First-principles data

formula, symmetry, measured, theory, compression modulus [GPa]
La₄GeSbTe₂, "P2/m, monoclinic", -, DFT (r2SCAN), 56
RbZnAuS2, Cmme, -, DFT (r2SCAN), 26
Eu₂Ni₂SiC, "Immm, orthorhombic", -, DFT (r2SCAN), 91
RbSn₃, "P6₃/mmc, hexagonal", -, DFT (r2SCAN), 14
Y2Hf3N4, P-3m1, -, DFT (r2SCAN), 200
α-manganese monotelluride, -, bulk modulus = 54 GPa, DFT (r2SCAN), 54
MoP₂ (molybdenum diphosphide), "Cmc2₁, orthorhombic", bulk modulus = 238 GPa (equation-of-state fit to compression data), DFT (r2SCAN), 182
Hg₂ReO₅, "P-1, triclinic", -, r2SCAN+rVV10, 34
Nb₃Mo₃Al₂, "R32, rhombohedral", -, DFT (r2SCAN), 199
Sr12Mn6O23, P-1, -, r2SCAN+U, 126
LiSnAs, "R-3m, rhombohedral", -, r2SCAN+rVV10, 44
CdFe₂(AsO₄)₂(OH)₂, "P2₁/c, monoclinic", -, r2SCAN+U, 80
TaRhSi, "Pnma, orthorhombic", -, DFT (r2SCAN), 256
Sc₂HfN₃, "Immm, orthorhombic", -, DFT (r2SCAN), 236
alpha″-Fe₈N, -, -, DFT (r2SCAN), 191
NiVO₃, "P-1, triclinic", -, r2SCAN+U, 198
Y5Ge2Sb2, Cmce, -, DFT (r2SCAN), 67
Ba₂Sr₂CaTi₅O₁₅, "Pm, monoclinic", -, DFT (r2SCAN), 131
HfCr₂, "P6₃/mmc, hexagonal", -, DFT (r2SCAN), 115
HfZrO, "P2₁/c, monoclinic", -, DFT (r2SCAN), 177
La4Ni2InB6, Cmmm, -, DFT (r2SCAN), 62
Zr₈C₃N₄, "C2/m, monoclinic", -, DFT (r2SCAN), 227
SrZnBi₂, "I4/mmm, tetragonal", -, r2SCAN+rVV10, 39
Zr₂SnN, "P6₃/mmc, hexagonal", -, DFT (r2SCAN), 148
In₃Se₂S₂, "R-3m, rhombohedral", -, DFT (r2SCAN), 30
Ta₅Ge₃B, "P6₃/mcm, hexagonal", -, r2SCAN+rVV10, 223
Ru₃AlSi₂, "Pmma, orthorhombic", -, DFT (r2SCAN), 250
A15 triniobium germanide, -, -, DFT (r2SCAN), 184
Li₃NiFe₄O₈, "P1, triclinic", -, r2SCAN+U, 152
Ba₂B₄Se₁₃, "P2₁/c, monoclinic", -, DFT (r2SCAN), 22
LiCaNi₂Ge₂, "P-3m1, trigonal", -, DFT (r2SCAN), 80
CuZn₂AlSe₄, "I-4, tetragonal", -, DFT (r2SCAN), 69